DFT results

orthorhombic WTe2
functional: HSEsol
calculated band gap: 0.00 eV
experiment: WTe2 (Pmn21): band gap = 0.07 eV (nanostructure, 1 layer, micro-focus laser ARPES at 30-40 K)